DFT results

At the HSE level, Na2AgTlF6 in R3, No. 146 (at 5 GPa) (remark: doubtful) shows a hole effective mass m_h* harmonically averaged over directions of 9.239 m₀.
At the BEEF-vdW level, ScHf2VC4 in P2/m, No. 10 (cell parameters taken from ScHf2TaC4) shows a calculated band gap of 0.00 eV.
At the PET-OMat-S (machine-learned potential) level, LaDyNi4Ga2 in P-6m2, No. 187 shows a lowest zone-center optical phonon frequency (negative if imaginary) of 62.45 cm^-1.
According to GGA-PBEsol, Fe7Ge in I4/mmm, No. 139 has a net spin moment of 1.92 μB per atom.
According to r²SCAN, InAl2BN4 in Cm, No. 8 has an electron effective mass m* of 0.29 m₀.
At the GLLB-SC level, Cu2SiSe3 in Cc (+3% biaxial strain in the (100) plane) shows a calculated band gap of 1.06 eV.
At the BLYP level, Rh4AgCu in Amm2, No. 38 shows a calculated band gap of 0.00 eV.
At the PET-OMat-S (machine-learned potential) level, WVPd4 in P4/mmm shows a lowest zone-center optical phonon frequency (negative if imaginary) of 63.16 cm^-1.
At the rVV10 level, α-CF4 (at 2 GPa) (remark: doubtful: two programs disagree under rVV10) shows a cell volume per atom of 10.8 Å^3/atom. Experimentally, CF4 (C2/c) at ambient pressure has a volume of 13.28 Å³/atom (diffraction).
At the HSE level, Li2TaNbO6 in Imm2 shows an electron effective mass m* of 0.55 m₀.
According to HSE12s, Y2CoPdC in P4/mmm (+2% biaxial strain in the (001) plane) has an electronic density of states near the Fermi level (within about 0.2 eV) of 0.358 states/eV per atom.
According to N12, KTlBr2 in R-3m, No. 166 (remark: without LO-TO splitting) has a highest phonon wavenumber at q = 0 (without LO–TO splitting) of 116 cm^-1.
According to GGA-PBEsol, Na3AsSe3 in R3c, No. 161 has a cell volume per atom of 24.4 Å^3/atom.
At the PET-OMat-S (machine-learned potential) level, HfLi4Zn in F-43m shows a polycrystalline shear modulus in the Voigt-Reuss-Hill approximation of 18.89 GPa, a Young's modulus (Voigt–Reuss–Hill average) of 48.68 GPa, an elastic stiffness c11 of 59.19 GPa, an elastic stiffness c12 of 27.98 GPa, an elastic stiffness c44 of 21.46 GPa and a ν_VRH of 0.289.
At the GGA-PBEsol level, ZrTlAl2 in P4/mmm, No. 123 shows an electronic density of states near the Fermi level (within about 0.2 eV) of 0.537 states/eV per atom, a polycrystalline shear modulus in the Voigt-Reuss-Hill approximation of 30.61 GPa, a Young's modulus (Voigt–Reuss–Hill average) of 82.70 GPa, an elastic stiffness c11 of 121.7 GPa, an elastic stiffness c12 of 104.2 GPa and an elastic stiffness c13 of 61.04 GPa.
According to PET-MAD-S 1.6+D3(BJ) (machine-learned potential), C18Cl12 in C2/c, No. 15 has a lowest zone-center optical phonon frequency (negative if imaginary) of 26.29 cm^-1.
At the HSE06+D3 level, ZrSnS2Se2 in P-3m1, No. 164 shows a calculated direct band gap of 2.011 eV.
According to SOGGA, MgCdHg2Se4 in P3m1 (-3% biaxial strain in the (0001) plane, other dimensions held) has a strain-induced change in total energy of 19.92 meV/atom and an average of the two in-plane principal stresses (tension taken as positive) of -3.952 GPa.
At the r2SCAN+rVV10 level, C6H8Cl2N2Ni in P2/c, No. 13 (at 3 GPa) shows a distance from chlorine to the furthest atom in its first coordination sphere of 2.206 angstrom and a volumetric change of -11.21 %.
According to GGA-PBEsol, Cd5ZnSTe5 in P3m1, No. 156 has an electron effective mass m* of 0.06 m₀.
At the BLYP level, LaPtGa3 in I4mm, No. 107 shows an electronic density of states near the Fermi level (within about 0.2 eV) of 0.464 states/eV per atom.
At the r²SCAN level, Li4CuBr5 in R3m shows a ΔE_f of -1.57 eV atom⁻¹.
At the HSE level, Mn2Fe3AlS8 in R-3m, No. 166 (remark: doubtful) shows a calculated band gap of 0.77 eV.
According to BEEF-vdW, Hf2ZrTi3Sn3 in Amm2, No. 38 has an electronic density of states near the Fermi level (within about 0.2 eV) of 0.621 states/eV per atom.